At the GGA-PBEsol level, TaFe (space group Pm-3m) (spins tetrahedral) (remark: doubtful) shows an energy difference E − E(ferromagnetic start) of 58.48 meV per Fe atom. According to HSE, V2Mo2O7 (space group C2/m) has a net magnetic moment μ of 0.36 μ_B/atom. According to HSE03, Al2TeO6 (space group P-31m) (+3% biaxial strain in the (11-20) plane, other dimensions held) has a calculated E_gap of 2.77 eV. At the vdW-DF level, As2BaNb2O9 (space group I4/mmm, No. 139) shows a calculated E_gap of 1.16 eV. At the r²SCAN level, MgMoN2 (space group P63/mmc) (-0.5% uniaxial strain along [11-20]) shows an atomic volume of 9.6 Å3/atom. Experimentally, unstrained MgMoN2 (P63/mmc) has a volume of 9.68 Å³/atom (298 K, diffraction). At the r2SCAN+rVV10 level, F2Se2W (space group Cmcm, No. 63) (remark: doubtful: two programs disagree under rev-vdW-DF2) shows a calculated E_gap of 0.97 eV. According to r2SCAN+D3(BJ), Bi2Te3 (space group P-3m1, No. 164) (under biaxial strain of +2% in the (0001) plane) has a me* of 0.13 mₑ. When unstrained Bi2Te3 (tetradymite, R-3m) is measured, the electron mass is 0.58 m_e (density-of-states). At the PBEsol+U level, rhombohedral BiFeO3 (space group R3c, No. 161) shows a net magnetic moment μ of 0.00 μ_B/atom. In the lab, BiFeO3 (perovskite) shows a saturation moment per atom of 0.01 μB (in a saturating field, 5 K, weak ferromagnetism of canted antiferromagnet, epitaxial film, SQUID magnetometry). At the PET-OMat-S (machine-learned potential) level, B2Co3Ta (space group P6/mmm, No. 191) shows a ΔEf of -0.42 eV/atom. At the SG4 level, Ge2Hf3 (space group P4/mbm, No. 127) shows a mean density of states in a window of roughly ±0.2 eV centred on EF of 0.688 states/eV per atom. At the rVV10 level, C5H5NO3 (space group Pnma, No. 62) shows a calculated lowest direct bandgap of 3.731 eV. At the GGA-PBEsol level, vacancy-ordered double perovskite Cs2I6Ti (remark: without LO-TO splitting) shows an ω_max(Γ) of 194 1/cm. According to r²SCAN, ordered Sn0.5Ge0.5 (space group C2/m, No. 12) (under biaxial strain of -0.8% in the (001) plane) has a calculated E_gap of 0.00 eV. At the r2SCAN+SOC level, ordered BaMg0.75Zn0.25 (space group P4/mmm, No. 123) shows a ΔEf of -0.08 eV/atom. According to GGA-PBEsol, NbMoO5 (space group Pmma) (on the lattice of IrMoO5) has a mean density of states in a window of roughly ±0.4 eV centred on EF of 0.267 states/eV per atom. According to LDA (VWN), Bi2O2Se (space group I4/mmm) has a me* of 0.16 mₑ. Measurements on Bi2O2Se (I4/mmm) find an electron mass of 0.37 m_e (along c).